As measured, unstrained SrBi2O6 (P-31m) has a volume of 15.77 Å³/atom (diffraction). When SrBi₂O₆ (space group P3̄1m) (under biaxial strain of +3% in the (101̄0) plane) is calculated with SCAN+rVV10, the volume is 16 Å3/atom.

We ran DFT (PBEsol) on Bi4As2Se3S (space group Cm) and found that its volume is 26 Å3/atom.